Within DFT (PBEsol), the (100) face of tetragonal BaHgAsF [#129] (6.7 Å thick) is found to have a VBM depth below vacuum of 3.5 eV.

Within r²SCAN+rVV10, the (11-20) face of trigonal Zr₂Ni₃CuGa₂ [#156] (6.1 Å thick) is found to have a calculated energy band gap of 0.0 eV.

The (10-10) face of trigonal Fr₂ThI₆ [#164] (7.3 Å thick) was studied in HSE06 hybrid DFT, where its calculated lowest direct bandgap equals 4.196 eV.

Within HSE06 hybrid DFT, tetragonal Sr₂NiPt₅Ga₈ [#139] (closely spaced impurity pair) (remark: doubtful: it includes the strain energy of another functional's geometry) is found to have a defect pairing energy (negative when pairing is favourable) of 0.160 eV.

The (11-20) face of trigonal KLiHgF₆ [#149] (8.1 Å thick) was studied in HSE06 hybrid DFT (remark: doubtful: the cells may differ in a second way, such as a distortion that only some of them made, so their differences needn't come from the stated change), where its calculated energy band gap equals 0.7 eV.

tetragonal Mo₂IrNiGe₂ [#115] was studied in MACE-MPA-0 (machine-learned potential) (remark: without LO-TO splitting), where its highest phonon wavenumber at q = 0 (without LO–TO splitting) equals 245 cm^-1.

Within HSE06 hybrid DFT, the (010) face of monoclinic MgZn₃SeTe₃ [#8] (4.3 Å thick) is found to have an avg. NN distance rNN of 2.503 Å, a film thickness t from the outermost nuclear positions of 3.062 Å and a minimum atomic pair distance r_min of 2.386 Å.

I substituting for S (site 1 of 4) in 6R-TaS2 [R3m] (25% I) was studied in r²SCAN-L, where its electronic density of states near the Fermi level (within about 0.4 eV) equals 0.565 states/eV per atom.

Within DFT-LDA, orthorhombic CrCoB [#69] is found to have an electronic density of states near the Fermi level (within about 0.2 eV) of 0.794 states/eV per atom, a spin polarization around the Fermi energy of -6.27 % and a maximum spin magnetic moment on a single atom of 0.895 μB.

Within r2SCAN meta-GGA, cubic MgTiIrGa [#216] is found to have a volume of 15 A^3/atom.

P on the S site (PS) (site 1 of 3) in monoclinic WMo₃S₃Te₅ [#6] (8.33% P doping) was studied in rVV10, where its calculated max. energy gap near EF equals 0.451 eV and its calculated HOMO-LUMO gap equals 0.000 eV.

Within r2SCAN meta-GGA, monoclinic Zr₂TiV₃N₈ [#8] is found to have a volume of 10 A^3/atom.

A neutral Se vacancy in a sheet of VSe2H (48-atom cell) was studied in HISS, where its VBM depth below vacuum equals 5.6 eV.

monoclinic RuAg₂SOF₄ [#8] was studied in SCAN+rVV10, where its volume equals 14 A^3/atom.

Within HSE06 hybrid DFT, a neutral Al vacancy (site 1 of 4) in ScAl4N5 [Cm] (50-atom cell) (remark: doubtful) is found to have a calculated max. energy gap near EF of 1.529 eV. In the lab, Sc0.20Al0.80N (wurtzite, P63mc) shows a band gap of 5.4 eV (film, optical absorption).

orthorhombic ZrGeSeTe₃ [#36] was studied in r²SCAN+D3(BJ), where its directional harmonic mean hole mass ⟨1/mh*⟩⁻¹ equals 0.518 m0.

Within AM05, Ga2Mg5Bi [I4/mmm] (remark: doubtful) is found to have an electronic density of states near the Fermi level (within about 0.4 eV) of 0.327 states/eV per atom.

Within DFT (PBEsol), orthorhombic AuCu₄MgZn₃ [#42] is found to have a heat of formation of -0.1 eV per atom.

tetragonal CuInSe₂ [#121] was studied in DFT (PBEsol), where its directional harmonic mean hole mass ⟨1/mh*⟩⁻¹ equals 1.936 m0, its VRH shear modulus G equals 8.91 GPa, its E_VRH equals 23.58 GPa, its c11 equals 35.76 GPa, its c12 equals 28.74 GPa and its c13 equals 11.67 GPa. As measured, CuInSe2 (I-42d) has a shear modulus of 21.81 GPa (polycrystal, 295 K, from pulse-echo speeds of sound). As measured, CuInSe2 (chalcopyrite, I-42d) has a hole mass of 0.71 m_e (300 K) and a Young's modulus of 68.8 GPa (ultrasound).

monoclinic BaAu₃TlIn₂ [#6] was studied in TM, where its electronic density of states near the Fermi level (within about 0.4 eV) equals 0.398 states/eV per atom.

Within HSE12s, a neutral Ba vacancy in BaGa2Ge2 [Cmcm] (30-atom cell) is found to have an electronic density of states near the Fermi level (within about 0.4 eV) of 0.191 states/eV per atom.

A freestanding sheet of rhombohedral Ga₂SnI₆ [#146] (1-layer) was studied in HISS, where its VBM depth below vacuum equals 6.7 eV.

Se on the N site (SeN) in cubic InN [#216] (sublattice concentration 1/16) was studied in PET-OMat-S (machine-learned potential), where its substitution energy E_sub equals -0.2 eV.

Within DFT (PBEsol), the (001) surface of SrMoF6 [Fm-3m] (13.0 Å film) is found to have a workfunction of 4.6 eV.